Computed values

1. LiGe (space group Cmcm): rev-vdW-DF2 magnetic moment per atom 0.00 Bohr magnetons per atom
2. GaNb3S6 (space group P6322), (0001) surface: r2SCAN meta-GGA specific surface energy 0.12 J/m2
3. tetragonal Ba₂Pd (space group P4₂/mnm, no. 136), pH: 7: a Pourbaix diagram (r²SCAN, with tabulated energies of ions and oxides) Pourbaix decomposition energy at pH 7 and 0 V 3.11 eV atom⁻¹, atomic fraction lost to dissolution or gas evolution at pH 7 and 0 V (excluding O and H) 67 %, volume ratio of oxygen-containing solid products to the parent phase at pH 7 and 0 V 0.0
4. orthorhombic Rh₂Si (space group Pnma, no. 62): r2SCAN meta-GGA theoretical density 9.85 g/cc, signed distance to the hull of all other phases (positive above) -34 meV atom⁻¹, cohesive energy 5.91 eV atom⁻¹, density of states at the Fermi energy 0.75 per eV per atom; vs experiment: density 9.899 g/cm³ (PbCl2 type, X-ray density)
5. tetragonal ordered In₀.₅Al₀.₅Sb (space group I-42d, no. 122): a fit to the RPA's screening (on r²SCAN's bands) inverse range of the dielectric screening 1.12 Å⁻¹
6. monoclinic Sm₅YN₄ (space group P2/c, no. 13): r2SCAN meta-GGA E_form -1.38 eV atom⁻¹
7. CaCu2Au3 (space group P6/mmm): GGA-PBEsol magnetic moment per atom 0.00 Bohr magnetons per atom
8. triclinic V₂Te₂O₇F₂ (space group P-1, no. 2): r²SCAN+U+rVV10 (remark: without scattering by spins) BTE-calculated LTC along the a axis at 300 K using r2SCAN+U 2.47 W/(m K), b-axis κL at 300 K from the phonon BTE with r2SCAN+U 1.17 W/(m K), phonon thermal conductivity in the c direction at 300 K from the BTE with r2SCAN+U force constants 2.53 W/(m K), directionally averaged isotopically pure lattice thermal conductivity κ_lat at 300 K from the Boltzmann transport equation with r²SCAN+U 2.03 W/(m K), largest eigenvalue of the κ_lat tensor (r2SCAN+U+vdW, T = 300 K) 2.6 W/(m K)